BaZnO2 (barium zincate) in P3121, no. 152, -1.2% [0001] uniaxial strain
functional: r2SCAN
lattice constant a: 5.903 Å
lattice constant c: 6.648 Å
density: 5.828 g/cm³
mean distance to the nearest neighbour: 2.105 Å
shortest distance from Zn to its first shell of neighbours: 1.919 Å
longest distance from Zn to its first shell of neighbours: 2.020 Å
measured: unstrained BaZnO2 (hexagonal, distorted low-quartz type, P3121): a = 5.886 Å

KCaSb in P4/nmm, no. 129
functional: TASK
remark: doubtful
hole mass (harmonic mean over directions): 2.482 m_e

Zr4NiSn in I422
functional: HSE06
density of states within about 0.2 eV of the Fermi level: 0.897 states/eV per atom

hexagonal diamond silicon, +1% [0001] uniaxial strain
functional: HSE12
volume: 20 Å³/atom
measured: unstrained Si (Fd-3m): volume 20.02 Å³/atom (300 K, diffraction)